At the mTASK level, SrPtCl6 in R-3m (remark: doubtful) shows an effective mass of electrons of 0.43 m0.
At the MS2 level, ZnSe in R3m shows an effective mass of electrons of 0.12 m0. Experimentally, ZnSe (F-43m) has an electron mass of 0.17 m_e.
According to PBEsol, hexagonal perovskite BaNiO₃ (+2% biaxial strain in the (11-20) plane) (remark: doubtful) has an effective mass of electrons of 1.30 m0.
At the r²SCAN level, LaY2O4I in P4/mmm shows an effective mass of electrons of 0.81 m0.
According to rev-vdW-DF2, tetragonal BiOBr in P4/nmm, no. 129 has an effective mass of electrons of 0.40 m0.
According to SCAN+rVV10, trigonal PbMg₂Se₂Te in P3m1, no. 156 has an effective mass of electrons of 0.27 m0.
At the HSE06 level, monoclinic La₂SiO₅ in C2/c, no. 15 (+3% biaxial strain in the (001) plane) shows an effective mass of electrons of 0.65 m0.
According to r²SCAN, monoclinic MgP₂O₆ in C2/m, no. 12 has an effective mass of electrons of 0.47 m0.
According to HSE06, rhombohedral CuInSi₂O₆ in R3, no. 146 has an effective mass of electrons of 0.36 m0.
According to r2SCAN+rVV10, C2H2N2O in Pnma (remark: doubtful) has an effective mass of electrons of 4.72 m0.
At the r²SCAN level, B4N2PAs in Cm shows an effective mass of electrons of 0.26 m0.
At the GFN1-xTB (tight binding) level, rhombohedral GeC in R3m, no. 160 shows an effective mass of electrons of 0.35 m0.